Calculated properties

r²SCAN+SOC gives a neutral Al-on-Sb antisite (site 1 of 2) in AuAlSb4O12 (P2/m) (36-atom cell, from the pure elements) (remark: doubtful: it includes the strain energy of another functional's geometry) an energy of formation of -4.4 eV. DFT (LDA) predicts that the (001) facet of BiS2 (C2/m, no. 12) (13.2 Å thick film) has an ionisation energy of 5.0 eV. DFT (PBEsol) gives TaNb2V3N6 (P31m) a density of states within about 0.4 eV of the Fermi energy of 0.560 states/eV per atom and an alloy formation enthalpy from the P3m1 parent compounds NbVN2 and TaVN2 of -0.551 meV per atom. DFT (PBE) predicts that the (110) facet of SrCa2F6 (Immm, no. 71) (6.5 Å thick film) has a CBM depth below vacuum of 1.5 eV. r²SCAN+rVV10 predicts that the neutral point defect Si_i in CoPt3Si4 (Pm, no. 6) (32-atom host supercell) has a density of states within about 0.4 eV of the Fermi energy of 0.260 states/eV per atom. DFT (PBE) gives a neutral H interstitial in GaScN2 (P-4m2) (32-atom cell) a maximum atomic displacement in the host lattice of 0.208 Å. DFT (PBEsol) gives the (100) surface of HfTiSi2 (Pmn21) (3.7 Å film) a vacuum work function of 4.2 eV. DFT (LDA) gives zinc-blende InSb an average volume per atom of 34 A^3/atom. In the lab, InSb (F-43m) shows a volume of 33.98 Å³/atom (diffraction).